formula, symmetry, system, theory, remark, result, measured
BaCaCuAg, Amm2, -, WC, -, density of states N(E) averaged over approximately E_F ± 0.2 eV 0.649 states/eV per atom; mean Fermi velocity ⟨v_F⟩ 4.309 10⁵ m/s, -
BaSiF6, R-3m, "ε = +3% along [0001], all other strain components zero", MS0, -, strain energy 2.940 meV/atom; uniaxial stress (tension positive) 3.118 GPa, -
GaAl2P2As, P3m1, +2.25% biaxial strain parallel to (0001), PBEsol, -, volume 21.8 A^3/atom, -
MgSnBi2, I-42d, -, LDA, doubtful: it includes the strain energy of another functional's geometry, formation energy from the elements 0.03 eV/atom, -
Sn2OFBr, Cmme, "[010], [001] shear strain component = +5.4%", PBEsol, -, strain energy 2.869 meV/atom; shear stress 0.929 GPa, -
ZrTaRh2, P4/mmm, -, SevenNet-0 (machine-learned potential), doubtful: it relaxed to a cell whose proportions differ from the given one's by over 8%, formation energy from the elements -0.61 eV/atom, -
Ga3AlP2As2, Fmm2, -, PET-OMat-S (machine-learned potential), -, formation energy from the elements -0.41 eV/atom, -
HfSSe, P3m1, at 6 GPa, PET-OMat-S+D3(BJ) (machine-learned potential), -, lowest ω_opt(Γ) (< 0 if imaginary) 27.71 cm-1, -
Na2MgZrSe4, P2/m, -, WC, doubtful: it includes the strain energy of another functional's geometry, formation energy from the elements -1.29 eV/atom, -
Y2Ta2GeSi, P4mm, -, SOGGA11, -, volume 21.7 A^3/atom, -
InAlPSb, P222_1, -, PBEsol, doubtful: the gap is so narrow that the bands may be inverted, electron effective mass 0.07 m0, -
L12 Ti3Al, -, -, PET-OMAD-S (machine-learned potential), -, volume 16.1 A^3/atom, "Ti3Al (P63/mmc): volume 16.72 Å³/atom (300 K, diffraction)"
KNa2Hg3SbP, R3m, -, PET-OMAD-S (machine-learned potential), doubtful: it relaxed to a cell whose proportions differ from the given one's by over 8%, formation energy from the elements -0.11 eV/atom, -
rock-salt TiC, Fm-3m, -1.5% uniaxial strain along [001], r²SCAN, -, out-of-plane (c-axis) ρλ product 24.47 10⁻¹⁶ Ω m²; strain energy 3.411 meV/atom; uniaxial stress (tension positive) -7.579 GPa, -
LuY2Cu, P4/mmm, constrained to the LaY2Cu lattice, r²SCAN, -, "density of states N(E) averaged over approximately E_F ± 0.2 eV 1.451 states/eV per atom; mean Fermi velocity ⟨v_F⟩ 2.407 10⁵ m/s; direction-averaged Drude plasma frequency 3.148 eV; ω_p (basal plane) 3.623 eV; ħω_p,c 1.864 eV; (ρλ)_avg over directions 16.53 10⁻¹⁶ Ω m²", -
YNi4In, F-43m, -, LDA, -, formation energy from the elements -0.44 eV/atom, -
TiNbGe, P4/nmm, -, PET-OMAD-S (machine-learned potential), -, lowest ω_opt(Γ) (< 0 if imaginary) 90.56 cm-1, -
MgCd2S2Se, Imm2, 2 GPa, r²SCAN-L, -, volume 24.8 A^3/atom, -
BaCdSe2, P6_3/mmc, -, HSE12+SOC, -, elastic stiffness c13 33.10 GPa; elastic stiffness c33 90.29 GPa; elastic stiffness c44 17.66 GPa; Poisson's ratio (Voigt–Reuss–Hill average) 0.361; longitudinal wave velocity of the polycrystalline aggregate 3.471 km/s; transverse wave speed c_T in a polycrystalline solid 1.618 km/s, -
Sr2BiInS5, Cmc2_1, -, PET-OMat-S+D3(BJ) (machine-learned potential), -, Debye temperature (elastic) 253.9 K, -
ScCuOS, P4/nmm, -, r²SCAN, -, direction-averaged hole mass m_h (harmonic mean) 0.851 m0, -
AlB2N3, Imm2, "+2% biaxial strain in (010), no Poisson relaxation", DD-RSH-CAM, -, "theoretical direct gap E_g,dir 5.718 eV", -
D019 Mn3Ge, -, +0.8% biaxial strain parallel to (0001), PET-OMat-S (machine-learned potential), -, lowest ω_opt(Γ) (< 0 if imaginary) 106.2 cm-1, -
Pb2VO4, I4/mmm, on the lattice of Ba2VO4, HSE03, -, theoretical energy band gap 1.66 eV, -